Simulation summary

Task: estimate the GGA-PBEsol result for MgV2O6 [C2/m].
Answer: volume 13.2 Å³/atom
Experimentally, it has a volume of 11.28 Å³/atom (diffraction).

Task: estimate the GGA-PBEsol result for Hf5GeN8 [R-3m].
Answer: volume 12.6 Å³/atom

Task: estimate the r2SCAN meta-GGA result for MgScCu<sub>4</sub> [F-43m].
Answer: volume 14.3 Å³/atom

Task: estimate the GGA-PBEsol result for SrCoO6Br [P312] (+1% uniaxial strain along [0001]).
Answer: volume 12.5 Å³/atom

Q: What does r²SCAN+SOC give for Mo2GaC MAX phase [P63/mmc]?
A: The volume is 13.2 Å³/atom.

Q: What does r2SCAN meta-GGA give for ZnAg<sub>5</sub> [P4/mmm]?
A: The volume is 16.7 Å³/atom.

Task: estimate the GGA-PBEsol result for NaFeO<sub>6</sub>I [P312].
Answer: volume 12.5 Å³/atom

Q: What does r2SCAN meta-GGA give for Ca<sub>3</sub>Li<sub>2</sub>Al [P4/mmm]?
A: The volume is 29.5 Å³/atom.

Task: estimate the CHGNet 0.3.0 (machine-learned potential) result for Cu<sub>2</sub>NiO<sub>2</sub> [P-3m1] (remark: doubtful: it relaxed to a cell whose proportions differ from the given one's by over 8%).
Answer: volume 10.2 Å³/atom

Task: estimate the GGA-PBEsol result for CoAg<sub>7</sub> [I4/mmm] (remark: not the ground state).
Answer: volume 16.0 Å³/atom

Task: estimate the HISS result for LaGa<sub>6</sub>Zn [P4/mmm].
Answer: volume 19.4 Å³/atom

Q: What does GGA-PBEsol give for ZnGa<sub>2</sub>SiAs<sub>2</sub>P<sub>2</sub> [Fmm2]?
A: The volume is 20.6 Å³/atom.

Task: estimate the HSE06 hybrid DFT result for MgGeAs2 [I-42d] (at 1.5 GPa).
Answer: volume 24.1 Å³/atom

Q: What does PBE0 give for layered perovskite Rb<sub>2</sub>MgF<sub>4</sub>?
A: The volume is 16.5 Å³/atom.

Q: What does r2SCAN meta-GGA give for TiS [P-62m]?
A: The volume is 16.8 Å³/atom.
As measured, TiS (R-3m) has a volume of 14.86 Å³/atom (diffraction).

Q: What does HSE06 hybrid DFT give for PdMn3B2 [Fmm2]?
A: The volume is 11.5 Å³/atom.

Task: estimate the PET-OMAD-S+D3(BJ) (machine-learned potential) result for ScInCl<sub>4</sub>Br<sub>2</sub> [C2].
Answer: volume 25.9 Å³/atom

Q: What does HSE06 hybrid DFT give for ordered Zr<sub>0.25</sub>Ti<sub>0.75</sub>C [I4/mmm]?
A: The volume is 10.8 Å³/atom.

Task: estimate the GGA-PBEsol result for MgO [P42/mnm].
Answer: volume 12.4 Å³/atom
Experiment gives MgO (Fm-3m) a volume of 9.34 Å³/atom (296 K, diffraction).

Q: What does PET-MAD-S 1.6 (machine-learned potential) give for LaInF6 [Fm-3m] (+1% biaxial strain in the (001) plane)?
A: The volume is 21.9 Å³/atom.

Task: estimate the DFT-LDA result for KC<sub>2</sub>N<sub>2</sub>I [C2/m].
Answer: volume 21.8 Å³/atom

Q: What does SevenNet-l3i5 (machine-learned potential) give for Sb<sub>3</sub>As [R-3m]?
A: The volume is 30.1 Å³/atom.

Q: What does MACE-MPA-0 (machine-learned potential) give for Ga3NPSb [P3m1] (at 2 GPa)?
A: The volume is 19.5 Å³/atom.

Q: What does PET-OMat-S (machine-learned potential) give for Cd<sub>3</sub>S<sub>2</sub>Se [P31m]?
A: The volume is 27.4 Å³/atom.